First-principles data

Compound  Space group  System  Method  Result  experimental value
bismuth antimonate  Cmmm, No. 65  +0.8% equibiaxial strain in (001)  DFT (PBEsol)  cell length a 7.197 angstrom; cell length b 7.400 angstrom; lattice parameter c 3.256 angstrom; density ρ 7.561 g cm⁻³; mean nearest-neighbor separation 2.060 angstrom; minimum first-shell distance around Bi 2.305 angstrom  -
YB3O6  Ibam  +2.4% biaxial strain in the (100) plane, other dimensions held  r2SCAN+SOC  orientationally averaged effective hole mass (harmonic average) 2.224 m0; strain-induced change in total energy 15.37 meV per atom; average in-plane stress (σxx + σyy)/2 (tensile > 0) 9.842 GPa  -
Al2B4N3P3  Cm, No. 8  -3% biaxial strain in (001), no Poisson relaxation  PBE+D3(BJ)  calculated energy gap 0.0 eV  -
WMoS4  R3m  -1.2% biaxial strain in the (0001) plane  DFT-LDA  calculated energy gap 0.8 eV  Mo0.5W0.5S2 (R3m): optical gap = 1.87 eV (nanostructure, 1 layer, 295 K, reflectance contrast)